Benchmark for Tl5SbO5 (Cmc21)

### Volume
| source | value | notes |
|---|---|---|
| r2SCAN | 20.37 Å³/atom | calculated |
| measured | 19.52 Å³/atom | diffraction |